First-principles data

| compound | space group | case | functional | remark | calculated energy band gap [eV] | measured |
|---|---|---|---|---|---|---|
| trigonal Bi2SbS3 | P-3m1, No. 164 | at p = 2 GPa | LAK | - | 0.00 | - |
| rhombohedral InSbSe2Te | R3m, No. 160 | biaxial ε∥ = +2%, (0001) plane | HSE06@PBE | doubtful: the step to a band edge, which was taken from another method's bands, may not hold here | 0.24 | - |
| rhombohedral Al2B3N5 | R3m, No. 160 | +3% uniaxial strain parallel to [0001] | LAK | - | 3.27 | - |
| cubic CoFe | Pm-3m, No. 221 | +2% uniaxial deformation along [111], cell otherwise fixed | DFT-PBEsol | - | 0.00 | unstrained CoFe (phase not stated): band gap = 0 eV (metallic, no gap) |
| BiSbSe2Te | - | freestanding sheet, +3% equibiaxial in-plane strain | DFT-PBEsol | - | 0.67 | - |
| rhombohedral Mg2TiGeO6 | R3, No. 146 | - | DFT-HSE06 | - | 4.88 | - |
| A15 Mo3Al | Pm-3n, No. 223 | +2.4% biaxial strain parallel to (001), zero out-of-plane strain | DFT-r2SCAN | - | 0.00 | unstrained Mo3Al (A15, Pm-3n): band gap = 0 eV (a metal, no gap) |
| matlockite (PbFCl) | P4/nmm, No. 129 | +3% biaxial strain parallel to (001), zero out-of-plane strain | RPBE | - | 3.51 | unstrained PbFCl (P4/nmm): optical gap = 4.59 eV (single crystal, transmission edge) |
| trigonal Pb2BrI3 | P3m1, No. 156 | - | HSE06@PBE | - | 2.84 | - |
| orthorhombic Li4SiO4 (tetralithium silicate) | Cmcm, No. 63 | - | PBE0@PBE | - | 8.01 | - |
| argutite (germanium oxide) | - | - | GW (G₀W₀@LDA) | - | 3.72 | band gap = 4.68 eV (rutile) |
| hexagonal MgZn3Te4 | P63mc, No. 186 | lattice fixed to that of Zn3CdTe4 | HSE06@PBE | - | 2.28 | unstrained MgZn3Te4 (alloy, F-43m): band gap = 2.4 eV (UV-vis-NIR transmittance) |